1. ordered Sn₀.₅Si₀.₅O₂ in P-42₁m, No. 113: r²SCAN mean atomic volume 9.8 Å^3/atom
2. CuAu-ordered Ga2PAs in P-4m2: PET-OMat-S (machine-learned potential) mean atomic volume 22.3 Å^3/atom
3. ε-Fe: MACE-MPA-0 (machine-learned potential) (remark: not the ground state) mean atomic volume 10.1 Å^3/atom [measured: Fe (Im-3m): volume 11.84 Å³/atom (diffraction)]
4. ordered HfGe₀.₅Si₀.₅O₄ in P3m1, No. 156: GGA-PBEsol mean atomic volume 23.5 Å^3/atom
5. KInP2S7 in C2: PET-OMat-S (machine-learned potential) mean atomic volume 26.9 Å^3/atom [measured: volume 24.74 Å³/atom (diffraction)]
6. NbZr₂Hf₂N₅ in I4/mmm, No. 139: PET-OMat-S (machine-learned potential) mean atomic volume 11.7 Å^3/atom
7. ordered K₀.₈Na₀.₂Cl in C2/m, No. 12, -2% (001) biaxial strain: GGA-PBE mean atomic volume 29.4 Å^3/atom
8. Ta₄W₃ in R3m, No. 160: GGA-PBEsol mean atomic volume 17.3 Å^3/atom